First-principles data

Q: What does r²SCAN give for Cs2NiO3 (Cmcm)?
A: The maximum local magnetic moment is 1.79 Bohr magnetons, the saturation magnetisation μ_0M_s is 0.00 T and the FM stabilisation energy against the most favourable competing order is -274 meV per magnetic atom.

Q: What does r²SCAN give for La<sub>3</sub>Si<sub>3</sub>Sb (C2/m, monoclinic) (remark: the magnetic order is undecided)?
A: The maximum local magnetic moment is 0.06 Bohr magnetons, the saturation magnetisation μ_0M_s is 0.02 T and the Fermi-level spin polarization magnitude is 4 %.

Q: What does r2SCAN+rVV10 give for Ir<sub>2</sub>AsO<sub>5</sub> (Immm, orthorhombic)?
A: The maximum local magnetic moment is 0.18 Bohr magnetons, the saturation magnetisation μ_0M_s is 0.00 T, the Fermi-level spin polarization magnitude is 0.00 % and the FM stabilisation energy against the most favourable competing order is -5 meV per magnetic atom.

Q: What does r²SCAN give for Mn3WN4 (P-43m)?
A: The maximum local magnetic moment is 3.73 Bohr magnetons, the saturation magnetisation μ_0M_s is 0.00 T and the FM stabilisation energy against the most favourable competing order is -380 meV per magnetic atom.

Task: estimate the r2SCAN+rVV10 result for MgZnNiPtS<sub>4</sub> (Pc, monoclinic).
Answer: maximum local magnetic moment 1.36 Bohr magnetons, saturation magnetisation μ_0M_s 0.00 T and FM stabilisation energy against the most favourable competing order -41 meV per magnetic atom

Task: estimate the r²SCAN result for HfV<sub>3</sub>Al<sub>12</sub> (P4<sub>2</sub>/mnm, tetragonal).
Answer: maximum local magnetic moment 0.40 Bohr magnetons, saturation magnetisation μ_0M_s 0.05 T, Fermi-level spin polarization magnitude 25 % and FM stabilisation energy against the most favourable competing order 5 meV per magnetic atom

Task: estimate the r2SCAN+rVV10 result for FeHfNS<sub>2</sub> (P3m1, trigonal).
Answer: maximum local magnetic moment 3.13 Bohr magnetons, saturation magnetisation μ_0M_s 0.00 T and FM stabilisation energy against the most favourable competing order -394 meV per magnetic atom

Q: What does r²SCAN give for V<sub>3</sub>Ir (Fm-3m, cubic)?
A: The maximum local magnetic moment is 0.84 Bohr magnetons, the saturation magnetisation μ_0M_s is 0.02 T, the Fermi-level spin polarization magnitude is 58 % and the FM stabilisation energy against the most favourable competing order is -5.6 meV per magnetic atom.

Q: What does r²SCAN give for NiNb<sub>2</sub>N<sub>4</sub> (C2/m, monoclinic)?
A: The maximum local magnetic moment is 1.05 Bohr magnetons, the saturation magnetisation μ_0M_s is 0.00 T, the Fermi-level spin polarization magnitude is 0.00 % and the FM stabilisation energy against the most favourable competing order is -9 meV per magnetic atom.

Q: What does r2SCAN+U give for Ca<sub>4</sub>TiO<sub>5</sub> (R-3m, rhombohedral)?
A: The maximum local magnetic moment is 1.29 Bohr magnetons, the saturation magnetisation μ_0M_s is 0.00 T and the FM stabilisation energy against the most favourable competing order is -103 meV per magnetic atom.

Q: What does r²SCAN give for Mg<sub>2</sub>HfV (P4/nmm, tetragonal)?
A: The maximum local magnetic moment is 1.81 Bohr magnetons.

Q: What does r²SCAN give for Cu2Be2O5 (Pm)?
A: The maximum local magnetic moment is 0.62 Bohr magnetons, the saturation magnetisation μ_0M_s is 0.02 T and the Fermi-level spin polarization magnitude is 6 %.

Task: estimate the r²SCAN result for Ba<sub>2</sub>PdMoTe<sub>4</sub> (P6<sub>3</sub>/m, hexagonal) (remark: the magnetic order is undecided).
Answer: maximum local magnetic moment 0.05 Bohr magnetons, saturation magnetisation μ_0M_s 0.01 T and Fermi-level spin polarization magnitude 52 %

Task: estimate the r²SCAN result for HfTi<sub>7</sub> (P6<sub>3</sub>/mmc, hexagonal) (remark: the magnetic order is undecided).
Answer: maximum local magnetic moment 0.61 Bohr magnetons, saturation magnetisation μ_0M_s 0.01 T, Fermi-level spin polarization magnitude 6 % and FM stabilisation energy against the most favourable competing order -3 meV per magnetic atom

Q: What does r²SCAN give for NaCrTe<sub>2</sub> (P-3m1, trigonal) (remark: the magnetic order is undecided)?
A: The maximum local magnetic moment is 3.22 Bohr magnetons, the saturation magnetisation μ_0M_s is 0.00 T and the FM stabilisation energy against the most favourable competing order is -1 meV per magnetic atom.
Experiment gives it a saturation moment per atom of 0.65 μB (single crystal, in a saturating field, 2 K, SQUID magnetometry).

Task: estimate the r2SCAN+rVV10 result for NiAs<sub>2</sub>S<sub>4</sub> (C2/m, monoclinic) (remark: the magnetic order is undecided).
Answer: maximum local magnetic moment 1.37 Bohr magnetons, saturation magnetisation μ_0M_s 0.05 T and FM stabilisation energy against the most favourable competing order -18 meV per magnetic atom